Calculated properties

CaZrSi2 (space group Amm2, No. 38) | PBEsol | cell volume per atom 19 Å3/atom
Fe2Co3Ni3 (space group P-4m2, No. 115) | RPBE | N(E) within ~0.2 eV of E_F 0.792 states/eV per atom | spin polarization ratio near the Fermi energy -60.30 % | maximum atom-resolved spin moment 2.811 μB
MgCd2CuO4 (space group R3m, No. 160) | CHGNet 0.3.0 (machine-learned potential) | elastic stiffness c44 13.00 GPa | ν (Hill average) 0.405 | longitudinal sound velocity v_l (polycrystalline) 4.681 km s⁻¹ | transverse acoustic velocity v_T in polycrystalline form 1.872 km s⁻¹ | θ_D from the mean sound velocity 258.7 K
Au3InBi4 (space group P-3m1, No. 164) | PET-MAD-S 1.6 (machine-learned potential) | E_f 0.0 eV per atom
antiperovskite Ca3PbO (space group Pm-3m) | HSE06 | calculated E_g^dir 0.389 eV
Li2SrNb2O7 (space group I4/mmm), -2% biaxial strain in the (001) plane | PBE | CBM effective mass 0.42 m₀
ZrSnS2Se2 (space group Pm, No. 6), biaxial ε_∥ = +2.4%, (100) plane | PBE+D3(BJ) | longest Se bond length in the first coordination shell 2.807 Å | strain perpendicular to the (100) plane -3.367 %
K2ZrWO6 (space group P4/mmm, No. 123), +4.5% shear, axes [110] and [001] | r²SCAN | mean NN distance 2.124 Å | shortest O–neighbor distance in the first coordination shell 1.862 Å | longest O bond length in the first coordination shell 2.017 Å
Re2S3Se (space group P-3m1, No. 164) | MACE-MPA-0 (machine-learned potential) (remark: doubtful: it includes the strain energy of another functional's geometry) | E_f -0.3 eV per atom
Zr3Ta5C8 (space group R-3m) | MACE-MPA-0 (machine-learned potential) | bulk modulus B_0 344 GPa
SnSi2 (space group Imm2, No. 44), +1.12% shear, axes [010] and [001] | r²SCAN (remark: doubtful: the k-points may have missed a band edge, or a crossing of bands) | CBM effective mass 0.24 m₀
In9Al2GaTe3Se9 (space group P31m, No. 157), biaxial ε_∥ = -1%, (0001) plane | PBE+D3(BJ) | lattice parameter a 6.924 Å | lattice parameter c 17.00 Å | ρ 5.295 g/cm^3 | mean NN distance 2.647 Å | shortest Ga–neighbor distance in the first coordination shell 2.627 Å | longest Ga bond length in the first coordination shell 2.681 Å
Sc2PCl (space group Fmmm, No. 69), pressurized to 3 GPa | LDA (VWN) | calculated energy band gap 0.0 eV
Zr2Ni (space group I4/mcm, No. 140) | TPSS | N(E) within ~0.2 eV of E_F 1.010 states/eV per atom
Cr5Pd15C (space group P4/mmm, No. 123) | PBE | E_f 0.0 eV per atom
LuAlHfO5 (space group Amm2, No. 38), pressurized to 4 GPa | HSE06@PBE | calculated E_g^dir 5.717 eV
ZrTi2N3 (space group I4/mmm, No. 139), biaxial ε_∥ = -2%, (001) plane | PBEsol | cell volume per atom 10 Å3/atom
h-MgO (space group P63/mmc), -1.6% biaxial strain in the (11-20) plane | PBE | cell volume per atom 11 Å3/atom; vs experimental value: unstrained MgO (Fm-3m): volume 9.34 Å³/atom (296 K, diffraction)
Ni4SiGe3 (space group Pm, No. 6), biaxial ε_∥ = -2.4%, (100) plane | PBEsol | N(E) within ~0.2 eV of E_F 0.270 states/eV per atom | direction-averaged in-plane stress σ_ip (positive for tension) -4.854 GPa
HfSi4Ge5 (space group I-4m2) | SevenNet-0 (machine-learned potential) | cell volume per atom 23 Å3/atom
SnGe2 (space group P3m1) | MACE-MPA-0 (machine-learned potential) | bulk modulus B_0 58 GPa
Ba2Ni2Al (space group Fdd2, No. 43) | PBE | lattice parameter a 10.54 Å | unit cell dimension b 15.37 Å | lattice parameter c 6.167 Å
WTeCrO9 (space group P3m1) | PET-MAD-S 1.6 (machine-learned potential) | lowest optical phonon frequency at Γ (imaginary shown as negative) -312.2 cm⁻¹
Pb2SSe (space group P4/mmm, No. 123) | r²SCAN (remark: doubtful: it includes the strain energy of another functional's geometry) | structural energy difference relative to the Pmm2 form 0.03 meV/atom
Ge3SeTe2 (space group C2/m), at 3 GPa | BLYP | calculated energy band gap 0.2 eV
calcite-type AlBO3 | AM05 | cell volume per atom 8 Å3/atom; vs experimental value: volume 7.91 Å³/atom (diffraction)
BaTeO4 (space group F-43m, No. 216) | r²SCAN | calculated E_g^dir 2.650 eV
AlB3Sb4 (space group P-6m2, No. 187) | PBE+D3(BJ) | ρ 5.071 g/cm^3 | mean NN distance 2.321 Å | lattice parameter a 3.990 Å | lattice parameter c 12.98 Å | mean bond length between the Sb site and its 3 nearest neighbours 2.321 Å
cubic TaC | r²SCAN | cell volume per atom 11 Å3/atom; vs experimental value: volume 11.04 Å³/atom (diffraction)
Al4TeSeS2 (space group Pm, No. 6) | PET-OMat-S (machine-learned potential) | E_f -0.6 eV per atom
RhCuAl3 (space group P-3m1, No. 164) | PBEsol | N(E) within ~0.2 eV of E_F 0.265 states/eV per atom
SnSi5 (space group P3m1), +1.2% biaxial strain in the (0001) plane | PBEsol | lowest optical phonon frequency at Γ (imaginary shown as negative) 64.13 cm⁻¹